DFT results

formula & symmetry & case & functional & remark & calculated band gap E_g [eV] & measured \\
\hline
ScInN2 & R-3m, No. 166 & (0001) in-plane biaxial strain of +1% & DFT (PBE) & - & 1.86 & - \\
MnMgSe2 & R3m, No. 160 & - & DFT (PBE) & not the ground state & 0.74 & - \\
CdInGaSe4 & P222, No. 16 & - & HSE06 hybrid DFT & - & 1.80 & - \\
WMoS2Se2 & Pm & +1.5% biaxial strain in the (001) plane & PBE0@PBE & - & 1.77 & WMoS2Se2 (alloy, P63/mmc): optical gap 1.74 eV (nanostructure, UV-Vis absorbance) \\
cubic AlAs & - & (001) in-plane biaxial strain of -1% & HSE06@PBE & - & 2.01 & unstrained AlAs (zincblende, F-43m): band gap 2.15 eV (298 K) \\
GeSi3O8 & Immm, No. 71 & (010) biaxial strain, ε_∥ = +3%, ε_⊥ = 0 & optB88-vdW & - & 2.90 & - \\
PbCdSe2 & P-6m2, No. 187 & same cell size and shape as PbZnSe2 & DFT-LDA & - & 0.00 & - \\
Cs & Im-3m & - & DFT (PBE) & - & 0.00 & band gap 0 eV (bcc, a metal, no gap) \\
Cd3Se2Te & P-3m1, No. 164 & - & DFT (PBEsol) & - & 0.00 & - \\
LaOBiS2 & - & nanosheet, biaxially strained in plane by +1.6% & RPBE & - & 0.97 & - \\
HfSTe & R3m, No. 160 & - & HSE06+D3(BJ)-ATM & - & 0.72 & - \\
Ga3Al3N4P2 & Cm, No. 8 & (001) in-plane biaxial strain of -3.6% & rev-vdW-DF2 & - & 0.00 & - \\